Calculated properties

r2SCAN meta-GGA run on ordered Hf0.5Zr0.5N (#51), (010)-plane biaxial strain: -1.2% finished: volume = 11.6 Å³/atom
AM05 run on CaCl2 (#225), +3% (001) biaxial strain, out-of-plane dimension fixed finished: energy relative to the unstrained cell = 12.60 meV/atom, mean in-plane stress, positive in tension = 2.710 GPa
GGA-PBEsol run on Hg2AsBr (P3m1) finished: energy of formation = -0.15 eV/atom
SevenNet-l3i5 (machine-learned potential) run on ordered NiGe0.25Si0.75 (#146), (0001)-plane biaxial strain: +1% finished: volume = 11.9 Å³/atom
GGA-PBE run on hcp Mn (#194) (remark: doubtful: it includes the strain energy of another functional's geometry) finished: energy relative to the P4132 structure = 3.03 meV/atom
MACE-MPA-0 (machine-learned potential) run on NbMoPt2 (Pmm2) finished: bulk modulus = 252 GPa
MACE-MPA-0 (machine-learned potential) run on GaSc3O6 (#148) finished: volume = 12.0 Å³/atom
WC run on CaGa2P2 (#194), at a pressure of 3 GPa finished: volume = 20.1 Å³/atom
GGA-PBE run on Ru3Co2 (#164) finished: energy of formation = 0.58 eV/atom
GGA-PBEsol run on MnFeCoPd (#38) finished: net moment = 2.18 μB/atom
DFT-LDA run on GeSSe (#156) finished: density of states within about 0.4 eV of the Fermi level = 0.225 states/eV per atom
PET-MAD-S 1.6 (machine-learned potential) run on ordered ZnS0.75Se0.25 (#156), uniaxially strained by -1% along [0001] finished: energy relative to the unstrained cell = 0.705 meV/atom, uniaxial stress, positive in tension = -1.136 GPa
revPBE run on In6AlN5As2 (#160) finished: energy of formation = 0.10 eV/atom
TPSS run on CoAuSi2 (#31) finished: density of states within about 0.2 eV of the Fermi level = 0.346 states/eV per atom
MS2 run on VS2 (#164) finished: density of states within about 0.2 eV of the Fermi level = 0.682 states/eV per atom, mean Fermi velocity = 3.398 10⁵ m/s
rev-vdW-DF2 run on SnBi4Te7 (#164), (0001)-plane biaxial strain: -1.5% finished: volume = 33.9 Å³/atom
GGA-PBE run on HfZrTiN3 (#156) finished: energy of formation = -1.69 eV/atom
PBE+U run on RbVF5 (Pmc21) finished: largest spin moment on one atom = 0.990 μB
GFN1-xTB (tight binding) run on wurtzite InAs (#186) finished: transverse speed of sound in a polycrystal = 1.633 km/s, elastic Debye temperature = 180.3 K; vs lab value: InAs (F-43m): transverse speed of sound = 2.35 km/s, Debye temperature = 249 K (bulk value)
PBE+D3(BJ) run on HfSn3S2Se6 (#156), (0001)-plane biaxial strain: -0.8% (remark: doubtful) finished: hole mass (harmonic mean over directions) = 0.517 m_e
GGA-PBEsol run on GeSi2N4 (#6), uniaxially strained by -1.5% along [100] finished: volume = 11.0 Å³/atom
GGA-PBEsol run on ordered PbZr0.5Ti0.5O3 (#99), (001)-plane biaxial strain: +0.8% finished: hole mass (harmonic mean over directions) = 0.523 m_e, energy relative to the unstrained cell = 0.908 meV/atom, mean in-plane stress, positive in tension = 1.485 GPa
MACE-MPA-0 (machine-learned potential) run on InGa2P3 (#20) finished: energy of formation = -0.35 eV/atom
GGA-PBE run on Mn4Ga6Al7Ge4 (#216) finished: energy of formation = -0.08 eV/atom
PET-MAD-S 1.6 (machine-learned potential) run on PdTe2 (#164) (remark: doubtful: it includes the strain energy of another functional's geometry) finished: energy of formation = -0.35 eV/atom; vs lab value: formation enthalpy = -75.75 kJ/mol, or -0.2617 eV/atom (298.15 K, solution calorimetry)
WC run on zinc-blende AlAs, (001)-plane biaxial strain: -0.5% (remark: without LO-TO splitting) finished: top optical phonon = 357 cm-1; vs lab value: unstrained AlAs (zinc blende, F-43m): highest zone-centre phonon = 363 cm⁻¹ (Raman)
PET-OMAD-S (machine-learned potential) run on B1 InN finished: shear modulus (Hill average) = 99.70 GPa, Young's modulus (Hill average) = 250.7 GPa, elastic constant C11 = 270.6 GPa, elastic constant C12 = 122.7 GPa, elastic constant C44 = 121.8 GPa, Poisson's ratio (Hill average) = 0.257
WC run on CuNi4FeS8 (F-43m), +2% uniaxial strain along [111] finished: density of states within about 0.4 eV of the Fermi level = 0.575 states/eV per atom
BLYP run on ZrRuN2 (#166), strained +3.6% in shear between [0001] and [1-100] (remark: without LO-TO splitting) finished: top optical phonon = 583 cm-1
DFT-LDA run on Hf3ZrTi2N6 (C2/m) (remark: doubtful: it includes the strain energy of another functional's geometry) finished: energy of formation = -2.11 eV/atom
MACE-MPA-0 (machine-learned potential) run on bct Sn (#139), relaxed from Immm finished: volume = 27.4 Å³/atom; vs lab value: volume = 29.51 Å³/atom (diffraction)
GLLB-SC run on Ca3In2N4 (#15) finished: hole mass (harmonic mean over directions) = 0.671 m_e